Ba2CaPbTe4 (P2/m) by r2SCAN+rVV10 → ΔH_f -1.63 eV per atom
ordered AuIn0.5Al0.5Se2 (I-4, No. 82) by optB86b-vdW (remark: doubtful: it includes the strain energy of another functional's geometry) → ΔH_f -0.33 eV per atom
InAlBP3 (Cm, No. 8), keeping the InAlBAs3 lattice by HSE06 → theoretical minimum direct band gap 1.584 eV
PbZn3SSe3 (Pmm2, No. 25) by GLLB-SC → CBM effective mass 0.29 mₑ
bismuth selenide (P2_1/m, No. 11), under biaxial strain of -1.5% in the (100) plane by PBEsol (remark: without LO-TO splitting) → highest optical phonon frequency at Γ 176 cm⁻¹ [expt.: Bi2Se3 (R-3m): highest zone-centre phonon 178 cm⁻¹ (at 4 K, by Raman scattering, on a single crystal)]
AgSbS3 (Cmcm, No. 63) by r2SCAN → density ρ 4.855 g/cc, average nearest-neighbor distance ⟨d_NN⟩ 2.386 Å, lattice constant a 3.880 Å, b 13.70 Å, length of lattice vector c 8.382 Å, mean nearest-neighbour (NN) separation for sulfur 2.244 Å
RbNaH2I4 (I222) by r2SCAN → low-frequency dielectric constant 8.8
BaMgCu2 (R-3m, No. 166) by PET-OMat-S (machine-learned potential) (remark: without LO-TO splitting) → highest optical phonon frequency at Γ 274 cm⁻¹